At the r2SCAN meta-GGA level, a Nb_W center in Co₆TaW in P4/mmm (1-in-4 replacement) shows a lattice parameter along the a axis of 3.585 angstrom, a lattice constant c of 7.174 angstrom, an average distance from the dopant site to its 12 nearest neighbors of 2.541 angstrom and a change in average atomic volume of 0.410 %. According to PET-OMat-S (machine-learned potential), Fe4AlGaO8 in F-43m has a polycrystalline shear modulus in the Voigt-Reuss-Hill approximation of 69.59 GPa, a Hill-averaged Young's modulus of 179.8 GPa, a largest normal-mode wavenumber at the simulation cell's Brillouin-zone center of 662.0 cm⁻¹, an energy of mixing ΔE_mix (reference states: Fe₂AlO₄ and Fe₂GaO₄, both in space group Fd3̄m) of 2.013 meV atom⁻¹, an isotropic Poisson ratio (VRH) of 0.291 and a longitudinal wave speed cL in a polycrystal of 6.858 km s⁻¹. In the lab, AlN (F-43m) shows a smallest direct gap of 5.93 eV (film, spectroscopic ellipsometry). At the PBEsol+D3 level, zinc blende AlN(110) (4.7 Å thick film) shows a theoretical Eg^dir of 1.938 eV. According to PBE+D3(BJ), MoNbS₄ in Cm has a ΔEf of -1.1 eV atom⁻¹. Experiment gives NbO4Y (C2/c) a band gap of 4.55 eV (monoclinic fergusonite, powder, UV-vis diffuse reflectance). According to HSE06@PBE, M-NbO₄Y has a theoretical Eg^dir of 5.753 eV. At the DFT (PBE) level, a Cd_Ga center in CuPt-ordered AlAs₂Ga in R3m (1-in-7 replacement) (remark: doubtful: it includes the strain energy of another functional's geometry) shows a substitution energy E_sub of 1.2 eV. At the HSE06@PBE level, a sheet of WTeS in C2/m (2 layers) shows an EA of 3.4 eV. As measured, bulk GaN (zincblende, F-43m) has a band gap of 3.23 eV (298 K). According to GLLB-SC, the (110) surface of zinc-blende GaN in F-43m (11.1 Å film) has a theoretical Eg of 3.2 eV. According to DFT (PBEsol), a neutral Va_S center in CsLaS₂ in R3̄m (biaxially strained by +2% in the (0001) plane (ordered-cell indices), supercell of 28 atoms, chemical potentials of the pure elements) has a formation enthalpy of 4.6 eV. According to DFT-LDA, a neutral Va_Ru center in Al₄CuRu in R3̄m (supercell size: 24 atoms) has a near-Fermi-level density of states (DOS, window half-width ≈ 0.4 eV) of 0.384 states/eV per atom. According to GFN1-xTB (tight binding), a Cl_Se center (next to 1 Nb and 2 W) in NbS₂Se₂W in Pmm2 (25% Cl-doped) has a near-Fermi-level density of states (DOS, window half-width ≈ 0.4 eV) of 0.356 states/eV per atom. According to DFT-LDA, GaInN₂(010) in Pmc2₁ (11.8 Å thick film) has an EA of 5.0 eV. According to DFT-LDA, CrCuS₂(112̄0) in R3m (5.2 Å thick film) (remark: doubtful: it includes the strain energy of another functional's geometry) has a surface energy of 0.9 J m⁻². According to DFT (PBEsol), Cu₅Zn(101̄0) in P3̄m1 (6.6 Å thick film) has a work function Φ of 4.6 eV. At the PET-OMAD-S (machine-learned potential) level, Nb8CN5 in C222 shows a ΔEf of -1.1 eV atom⁻¹. According to r2SCAN meta-GGA, a neutral Va_Pb center in GePb in F4̄3m (lead-rich, 32 atoms/cell) (remark: doubtful: it includes the strain energy of another functional's geometry) has a formation enthalpy of 2.7 eV. At the DFT (PBE) level, AgBi₂CoY₂(112̄0) in R3m (9.3 Å thick film) (remark: doubtful: it includes the strain energy of another functional's geometry) shows a surface energy of 0.9 J m⁻². At the DFT (PBEsol) level, Li2TaNbO6 in R3 shows a theoretical Eg of 3.5 eV. At the HSE06 hybrid DFT level, Pb₅Se₃Te₂ in C2/m shows a theoretical Eg of 1.0 eV. According to MACE-MPA-0 (machine-learned potential), the (10-11) surface of anti-CdI2-type Ti2O in P-3m1 (11.4 Å film) has a surface energy of 1.6 J m⁻². According to DFT (PBEsol), NbP₂Ta in Pc has a shortest interatomic distance of 2.510 angstrom. At the WC level, rock salt BiLu shows a near-Fermi-level density of states (DOS, window half-width ≈ 0.2 eV) of 0.151 states/eV per atom and a mean Fermi speed of 7.851 10⁵ m/s. At the DFT (PBEsol) level, LiNaSe(110) in F4̄3m (13.8 Å thick film) (remark: doubtful: the cells may differ in a second way, such as a distortion that only some of them made, so their differences needn't come from the stated change) shows an ionization potential (IP) of 4.5 eV. According to DFT (PBE), CSTiW in P6̄m2 has a near-Fermi-level density of states (DOS, window half-width ≈ 0.4 eV) of 0.436 states/eV per atom. At the PBE+D3(BJ) level, a nanosheet of Au₂O₄S in Fddd (thickness of 4 layers) shows a theoretical Eg^dir of 1.451 eV. According to DFT (PBE), GeSiTi₂ in C2/m has a lattice parameter along the a axis of 8.443 angstrom, a b of 3.669 angstrom, a lattice constant c of 4.465 angstrom, a density of 5.274 g/cc, an average nearest-neighbor distance ⟨dNN⟩ of 2.626 angstrom and a conventional unit cell angle β of 116.6 deg. At the MACE-MPA-0+D3(BJ) (machine-learned potential) level, Al₂Ga₂InO₁₂Sc₃ in R3 shows a compression modulus of 176 GPa. At the HSE06 hybrid DFT level, the (10-10) surface of MgZnSe2 in P63mc (10.8 Å film) shows an EA of 3.7 eV. At the r2SCAN meta-GGA level, a neutral Va_Zn center (next to 12 Zn) in PdZn₃ in P6̄m2 (supercell size: 36 atoms) shows a mean outward displacement of first-shell atoms from the defect site of -0.041 angstrom and a maximum change in position of a host atom of 0.059 angstrom. At the WC level, a neutral Va_Sb center in In₂PSb in R3m (28-atom host supercell, chemical potentials taken from the elemental phases) (remark: doubtful: it includes the strain energy of another functional's geometry) shows a formation enthalpy of 1.3 eV. At the HSE06@PBE level, Cd₃MgO₆Zn₂(101̄0) in P31m (10.1 Å thick film) shows a theoretical Eg of 2.3 eV. At the DFT-LDA level, the (001) surface of W2Ag in Fmmm (20.8 Å film) shows a theoretical Eg of 0.0 eV.